DFT results

ordered Ba₀.₂₅Ca₀.₇₅O (Pm3̄m, #221), keeping the SrCa₃O₄ lattice by WC → Hill-averaged shear modulus G_H 71.27 GPa, Young's modulus (Voigt–Reuss–Hill average) 184.1 GPa, elastic constant C11 292.9 GPa, elastic constant C12 74.15 GPa, elastic constant C44 53.14 GPa
ordered YAl₀.₂₅In₀.₇₅O₃ (P1̄, #2) by G0W0+BSE → refractive index at λ = 589 nm from the Bethe–Salpeter equation 2.102
InGa₂TeSe₂, sheet, in-plane uniaxial ε = +1%, ⊥ shortest lattice translation by GGA-PBEsol (remark: doubtful) → ionization energy 5.2 eV
Sc₃VCo₄ (R3̄m, #166) by r²SCAN (remark: doubtful) → density ρ 5.976 g/cm^3, average distance from each atom to its closest neighbor 2.560 angstrom, unit-cell parameter a 4.357 angstrom, cell length c 21.38 angstrom, mean Co-site bond distance (CN = 14) 2.849 angstrom
Zn₇Cu (Fmmm, #69), biaxial ε_∥ = -4.5%, (010) plane by HSE (remark: doubtful: the k-mesh, or the interpolation on it, may be too coarse) → density of states within about 0.2 eV of the Fermi energy 0.276 states/eV per atom
MgPd₃ (P6₃/mmc, #194) by r²SCAN+rVV10 → mean atomic volume 15 Å³/atom
La₄SnSbTe₂ (P2/m, #10) by GGA-PBEsol → lowest ω_opt(Γ) (< 0 if imaginary) 56.43 cm^-1
FeCo₈ (I4/mmm, #139) by GGA-PBEsol → density of states within about 0.2 eV of the Fermi energy 1.053 states/eV per atom, electron spin polarization in an energy window around E_F -69.31 %, maximum spin magnetic moment on a single atom 2.542 μB, MCA energy (positive for easy-axis anisotropy) 0.003 meV per atom, MAE density (easy axis if positive) 0.052 MJ/m³, local orbital moment on the most magnetic species 0.056 μB
Cu₂CrGeSe₄ (I4̄2m, #121), biaxial ε_∥ = -3%, (001) plane by GGA-PBEsol → mean atomic volume 21 Å³/atom
BaNbS3 (Pm-3m) by GGA-PBEsol → computed band-gap energy 0.0 eV
AgAl₃ (P6₃/mmc, #194) by HLE17 → computed band-gap energy 0.0 eV
Mg₃LuSc₂N₃O₃ (C2/m, #12) by GGA-PBEsol → formation energy from the elements -2.3 eV atom⁻¹
L10 PtFe (P4/mmm), -0.8% biaxial strain in the (001) plane by r²SCAN+rVV10 (remark: not the ground state) → mean atomic volume 14 Å³/atom [observed: unstrained PtFe (P4/mmm): volume = 13.70 Å³/atom (diffraction)]
MgLaNi2Ga2 (P-3m1) by LAK → density of states within about 0.2 eV of the Fermi energy 0.553 states/eV per atom
PdSn₄ (Ccce, #68), biaxial ε_∥ = +3%, (001) plane by GGA-PBEsol (remark: doubtful) → density of states within about 0.2 eV of the Fermi energy 0.361 states/eV per atom, energy relative to the unstrained structure 10.05 meV per atom
Sr₉Cd₄Bi₉ (Pbam, #55), biaxial ε_∥ = +1%, (010) plane by optB88-vdW → density of states within about 0.4 eV of the Fermi energy 0.305 states/eV per atom, energy relative to the unstrained structure 1.269 meV per atom, mean in-plane normal stress in the tension-positive convention 0.540 GPa
CuAgBiF₈ (Cm, #8), -1.5% [100] uniaxial strain by r²SCAN → unit-cell parameter a 9.142 angstrom, b 7.153 angstrom, cell length c 4.941 angstrom, density ρ 5.554 g/cm^3, average distance from each atom to its closest neighbor 1.956 angstrom, shortest F nearest-neighbour distance 1.848 angstrom
Bi₂SbS₄ (Imma, #74), uniaxial [100] strain of +2%, laterally clamped by r²SCAN → average distance from each atom to its closest neighbor 2.807 angstrom, shortest Bi nearest-neighbour distance 2.787 angstrom, largest Bi–ligand distance in the first coordination shell 2.921 angstrom
LaAlSe₂ (Cm, #8), external pressure of 1.5 GPa by HSE → largest Al–ligand distance in the first coordination shell 2.582 angstrom, (V − V_0)/V_0 -2.447 %
Ge₂Ga₂S₅ (P3̄m1, #164) by TASK → density of states within about 0.2 eV of the Fermi energy 0.082 states/eV per atom
CoNiGe₂Si₂ (R3m, #160), biaxial ε_∥ = +3%, (0001) plane by rMS-RPBEl → density of states within about 0.2 eV of the Fermi energy 0.237 states/eV per atom
RbAuF₆ (R3̄m, #166) by DFT-LDA (remark: doubtful: it includes the strain energy of another functional's geometry) → formation energy from the elements -1.6 eV atom⁻¹
ordered HgS₀.₂₅Se₀.₅Te₀.₂₅ (P4̄m2, #115) by HSE (remark: doubtful: the k-mesh, or the interpolation on it, may be too coarse) → computed direct band gap 0.155 eV
NbCo₄Ge₅ (P4/mmm, #123) by GGA-PBEsol → density of states within about 0.2 eV of the Fermi energy 0.799 states/eV per atom, electron spin polarization in an energy window around E_F -35.60 %, maximum spin magnetic moment on a single atom 0.752 μB
ordered NaIn₀.₅Ga₀.₅Te₂ (I4̄2m, #121) by GGA-PBEsol (remark: without LO-TO splitting) → top zone-centre optical mode 219 cm^-1
MoCrSb₄ (Cm, #8), biaxial ε_∥ = +2.4%, (001) plane by HISS → density of states within about 0.4 eV of the Fermi energy 0.298 states/eV per atom, maximum spin magnetic moment on a single atom 3.759 μB
MnHg₃Se₄ (P4̄3m, #215) by GGA-PBEsol → elastic constant C44 19.98 GPa, maximum spin magnetic moment on a single atom 4.140 μB, MCA energy (positive for easy-axis anisotropy) 0.000 meV per atom, MAE density (easy axis if positive) 0.000 MJ/m³, isotropic Poisson ratio (VRH) 0.382, polycrystalline longitudinal sound velocity 3.112 km/s
La₂RhGa₄Ge₂ (I4/mmm, #139) by MACE-MPA-0 (machine-learned potential) → elastic constant C44 39.52 GPa, isotropic Poisson ratio (VRH) 0.244, polycrystalline longitudinal sound velocity 4.361 km/s, v_t (polycrystal) 2.538 km/s, θ_D^el 300.1 K
K2AgCuTe2 (P-6m2) by SevenNet-0 (machine-learned potential) → lowest ω_opt(Γ) (< 0 if imaginary) 29.74 cm^-1
ordered Cd₀.₅Zn₀.₅Se₀.₈₇₅Te₀.₁₂₅ (Pmm2, #25), shear strain of +3% between the [001] and [100] directions by N12-SX → computed direct band gap 1.616 eV
IrAsO₄ (C2/c, #15) by BEEF-vdW → formation energy from the elements -0.9 eV atom⁻¹
orpiment (arsenic trisulfide), -1.2% [001] uniaxial strain by MACE-MPA-0+D3(BJ) (machine-learned potential) → energy relative to the unstrained structure 0.857 meV per atom, stress along the uniaxial loading direction (positive for tension) -1.012 GPa